Computed values

B19 VPt (space group Pmma) (+3.6% uniaxial strain along [100]) was studied in DFT (PBEsol), where its mean atomic volume equals 14.1 A^3/atom. Experiment gives unstrained VPt (P4/mmm) a volume of 14.08 Å³/atom (diffraction). rock-salt HfN (space group Fm-3m) was studied in MS2, where its mean atomic volume equals 11.4 A^3/atom. Experimentally, HfN (Fm-3m) has a volume of 11.53 Å³/atom (diffraction). Within DFT (r2SCAN), PdTa$_{2}$Ge$_{2}$ (space group C2/m) is found to have a mean atomic volume of 16.4 A^3/atom. Within PET-OMAD-S+D3(BJ) (machine-learned potential), cubic double perovskite Ba$_{2}$MgWO$_{6}$ is found to have a mean atomic volume of 12.9 A^3/atom. Experiment gives it a volume of 13.32 Å³/atom (diffraction). Within DFT (PBEsol), Cu$_{2}$HgPbS$_{3}$Se (space group P1) (ordering with P1 symmetry, 67% of pairs unlike) is found to have a mean atomic volume of 22.4 A^3/atom. Within DFT (r2SCAN), YNbO$_{4}$ (space group P$\bar{4}$m2) is found to have a mean atomic volume of 11.5 A^3/atom. Experimentally, YNbO4 (C2/c) has a volume of 12.36 Å³/atom (diffraction). Heusler NbNi$_{2}$Sn was studied in DFT (PBEsol), where its mean atomic volume equals 14.3 A^3/atom. Experimentally, it has a volume of 14.74 Å³/atom (diffraction). Ag$_{2}$TiSe$_{3}$ (space group Cmc2$_{1}$) was studied in MACE-MPA-0 (machine-learned potential), where its mean atomic volume equals 27.2 A^3/atom. AsSe (space group Cmc21) (at 4.5 GPa) was studied in rev-vdW-DF2, where its mean atomic volume equals 21.1 A^3/atom. In experiments on AsSe (P21/c) at ambient pressure, the volume is 26.63 Å³/atom (diffraction). Within PET-OMat-S (machine-learned potential), Heusler NbCo$_{2}$Al (space group Fm$\bar{3}$m) (under uniaxial strain of -1.5% in the [001] direction) is found to have a mean atomic volume of 13.2 A^3/atom. Within r2SCAN+D3(BJ), N (space group P6$_{3}$/mmc) ((0001) plane strained biaxially by +2%) (remark: doubtful: two programs disagree under rev-vdW-DF2) is found to have a mean atomic volume of 20.7 A^3/atom. Sc$_{4}$PdPt$_{2}$Ga (space group R$\bar{3}$m) (under uniaxial strain of -0.75% in the [0001] direction) was studied in SevenNet-0 (machine-learned potential), where its mean atomic volume equals 18.4 A^3/atom. Within DFT (r2SCAN), ordered In$_{0.4}$Ga$_{0.6}$P (space group Cm) (under uniaxial strain of +2.4% in the [010] direction) is found to have a mean atomic volume of 22.6 A^3/atom. Within PET-OMAD-S+D3(BJ) (machine-learned potential), C$_{10}$H$_{12}$N$_{2}$O$_{8}$S$_{2}$ (space group P$\bar{1}$) (1 GPa) is found to have a mean atomic volume of 9.5 A^3/atom. Experimentally, C10H12N2O8S2 (P-1) at ambient pressure has a volume of 10.53 Å³/atom (diffraction). Within DFT (PBEsol), GaAl3N2P2 (space group P3m1) is found to have a mean atomic volume of 15.3 A^3/atom. SrPtSbAs (space group Pm) was studied in PET-OMAD-S (machine-learned potential), where its mean atomic volume equals 23.9 A^3/atom. CsInHgSe$_{2}$ (space group Cmme) was studied in DFT (r2SCAN), where its mean atomic volume equals 36.2 A^3/atom. chalcopyrite AgInS$_{2}$ ((001) plane strained biaxially by +2.25%) was studied in DFT (PBEsol), where its mean atomic volume equals 24.1 A^3/atom. Experiment gives unstrained AgInS2 (I-42d) a volume of 24.16 Å³/atom (diffraction). LiMgFeO3 (space group Imm2) was studied in DFT (PBEsol) (remark: doubtful: it relaxed to a cell whose proportions differ from the given one's by over 8%), where its mean atomic volume equals 8.9 A^3/atom. ordered In$_{0.25}$Al$_{0.75}$As (space group Fmm2) was studied in hybrid DFT (HSE06), where its mean atomic volume equals 24.1 A^3/atom. Within r2SCAN+rVV10, CS$_{2}$ (space group Pnma) is found to have a mean atomic volume of 25.5 A^3/atom. W$_{3}$Se$_{3}$S$_{2}$Te (space group Cm) was studied in HSE06+D3, where its mean atomic volume equals 20.2 A^3/atom. Within MACE-MPA-0 (machine-learned potential), Ta$_{3}$Mo$_{5}$ (space group Imm2) (2 GPa) is found to have a mean atomic volume of 16.4 A^3/atom. Within hybrid DFT (HSE06), rock-salt InP (space group Fm-3m) (-1.5% biaxial strain in the (001) plane) is found to have a mean atomic volume of 20.2 A^3/atom. Experimentally, unstrained InP (F-43m) has a volume of 25.41 Å³/atom (diffraction).